DFT results

- AlCuPt (Imm2, orthorhombic), using the NiCuAl cell parameters: PBEsol density of states within about 0.2 eV of the Fermi energy 0.247 states/eV per atom, average Fermi velocity 9.481 10⁵ m/s
- MgGeO3 (R-3c): PBE formation energy -1.9 eV per atom; vs experimental value: MgGeO3 (phase not stated): formation enthalpy = -1208.3 kJ/mol (298 K)
- D0c AlPt3: PET-OMAD-S (machine-learned potential) single-crystal elastic constant C44 106.0 GPa, maximum zone-centre phonon frequency ω_max of the modelled cell 257.8 cm-1, Poisson's ratio (Voigt–Reuss–Hill average) 0.333, longitudinal sound speed in the polycrystalline material 4.446 km/s, polycrystalline transverse sound velocity 2.226 km/s, elastic-constant Debye temperature T_D 304.7 K
- copper indium sulfide (R-3m, rhombohedral): revPBE computed electronic band gap 1.1 eV; vs experimental value: CuInS2 (chalcopyrite): band gap = 1.5 eV (direct, rounded value)
- BeS2SeZn2 (P3m1, trigonal), (0001) plane strained biaxially by +3%: PET-OMat-S (machine-learned potential) strain-induced change in total energy 14.61 meV/atom, average in-plane normal stress (+ tensile, − compressive) 3.821 GPa
- LiZnP (F-43m): PBEsol cell volume per atom 15 Å³/atom; vs experimental value: volume = 16.08 Å³/atom (diffraction)
- CGe3 (P-4m2, tetragonal): GFN1-xTB (tight binding) shear modulus (VRH average) 46.67 GPa, VRH-averaged elastic modulus E 120.4 GPa, single-crystal elastic constant C11 162.9 GPa, single-crystal elastic constant C12 57.79 GPa, single-crystal elastic constant C13 66.83 GPa, single-crystal elastic constant C33 152.1 GPa
- AlCdInSe4 (I-4, tetragonal): PBEsol D_calc 5.104 g cm⁻³, ⟨d_NN⟩ 2.471 angstrom, cell parameter a 5.718 angstrom, unit cell dimension c 11.34 angstrom, avg. distance from Al to its 4 NNs 2.409 angstrom, avg. distance from In to its 4 NNs 2.608 angstrom
- yttrium disilicide (R-3m, rhombohedral): PBEsol electron-phonon resistivity at 300 K 15 μΩ-cm; vs experimental value: YSi2 (phase not stated): resistivity = 69 μΩ cm (298 K)
- HfPbPd (F-43m, cubic): PBEsol B_0 126 GPa
- L12 GeNi3: WC computed electronic band gap 0.0 eV
- alpha-Ti (P63/mmc), +3% biaxial strain in the (0001) plane: MEAM (force field) cell volume per atom 18 Å³/atom; vs experimental value: unstrained Ti (P63/mmc): volume = 17.66 Å³/atom (diffraction)
- O2PtSn (R-3m, rhombohedral), using the PtCoO2 cell parameters: PBEsol ⟨d_NN⟩ 1.871 angstrom, avg. NN distance at the Sn site (6 neighbors) 1.968 angstrom
- TaIr2Al (P4/mmm): r2SCAN (remark: without LO-TO splitting) top zone-centre optical mode 364 cm-1
- A15 SbV3: PBEsol cell parameter a 4.871 angstrom, D_calc 7.891 g cm⁻³, ⟨d_NN⟩ 2.507 angstrom; vs experimental value: a = 4.9 Å (diffraction)
- cadmium telluride, (111) plane strained biaxially by +1.5%: r2SCAN+D3(BJ) cell volume per atom 35 Å³/atom; vs experimental value: unstrained CdTe (F-43m): volume = 34.01 Å³/atom (diffraction)